Simulation summary

| Compound | Symmetry | System | expt. | Method | Remark | Result |
|---|---|---|---|---|---|---|
| SnSi7C8 | No. 8 | uniaxial [001] strain of -4.5% | - | PET-OMat-S (machine-learned potential) | - | volume 10.8 Å³ per atom |
| Sn4Na9 | No. 63 | ε_biax = +3% in the (001) plane | - | r2SCAN meta-GGA | - | density of states within about 0.4 eV of the Fermi level 0.293 states/eV per atom; energy relative to the unstrained cell 8.617 meV/atom; mean in-plane stress, positive in tension 1.539 GPa |
| In3ScBi2Sb2Te12 | - | two-dimensional (2D) nanosheet | - | r2SCAN+rVV10 | doubtful | ionization energy 5.37 eV |
| Hf2S3Se | - | sheet | - | PBE+SOC | - | ionization energy 5.84 eV |
| WCdMg2O6 | No. 44 | - | - | LAK | doubtful: it includes the strain energy of another functional's geometry | formation energy -2.25 eV per atom |
| PtHfS4 | No. 10 | ε_biax = -0.75% in the (100) plane | - | PET-MAD-S 1.6+D3(BJ) (machine-learned potential) | - | energy relative to the unstrained cell 0.946 meV/atom; mean in-plane stress, positive in tension -0.997 GPa |
| TiSi3O8 | C2 | - | - | HSE06 hybrid DFT | - | theoretical smallest direct gap 6.324 eV |
| eta-InCu2 | No. 194 | at 7.5 gigapascals | InCu2 (P63/mmc) at ambient pressure: a = 4.294, c = 5.233 Å (powder X-ray diffraction) | r2SCAN meta-GGA | - | lattice constant a 4.337 Å; lattice constant c 5.192 Å; density 9.498 g/cm³; mean distance to the nearest neighbour 2.535 Å; shortest distance from In to its first shell of neighbours 2.504 Å; longest distance from In to its first shell of neighbours 2.821 Å |
| Mo4S5Se3 | Pm | -0.8% biaxial strain in the (001) plane | - | HSE06@PBE | - | theoretical band gap 1.23 eV |
| Cd2MgSSe2 | No. 44 | - | - | WC | - | electron effective mass 0.12 electron masses |
| HfTiSi2 | Pmmm | - | - | revPBE | - | theoretical band gap 0.00 eV |
| CuAgN | No. 187 | - | - | revPBE+D3(BJ)+SOC | - | formation energy 0.71 eV per atom |
| MoWS4 | P-3m1 | - | - | PBE+D3(BJ) | - | volume 17.3 Å³ per atom |
| Al4Se3S | No. 156 | uniaxial [11-20] strain of -1% | - | HSE06 hybrid DFT | - | theoretical smallest direct gap 3.063 eV |
| In2BrI | No. 8 | - | - | DFT-LDA | - | formation energy -0.75 eV per atom |
| tetragonal BaTiO3 | P4mm | +3% biaxial strain in the (110) plane | - | DFT (PBE) | - | energy relative to the unstrained cell 15.60 meV/atom; mean in-plane stress, positive in tension 6.061 GPa |
| TaTiSiGe | No. 47 | +2% [100] uniaxial strain, lateral dimensions fixed | - | DFT-LDA | - | density of states within about 0.2 eV of the Fermi level 0.503 states/eV per atom |
| RbKS3 | Cmc21 | - | - | DFT-LDA | doubtful: it includes the strain energy of another functional's geometry | formation energy -0.93 eV per atom |
| MoTaCN | No. 160 | - | - | DFT (PBEsol) | - | volume 10.6 Å³ per atom |
| Mg3NiAs2O9 | C2/m | - | - | r2SCAN meta-GGA | - | largest spin moment on one atom 1.730 μB |
| AuIn | P4/mmm | started as Cmmm | - | DFT (PBE) | - | bulk modulus 69 GPa |
| Al8Co4Nd | No. 139 | - | - | DFT (PBE) | - | lattice constant a 8.607 Å; lattice constant c 5.121 Å |
| MoCrSb4 | P2/m | - | - | DFT (PBEsol) | - | shortest distance from Cr to its first shell of neighbours 2.675 Å; longest distance from Cr to its first shell of neighbours 2.699 Å |
| WSSe | No. 187 | P-6m2-type order, 5% pairs of dissimilar atoms | - | PBE+D3(BJ) | - | volume 18.6 Å³ per atom |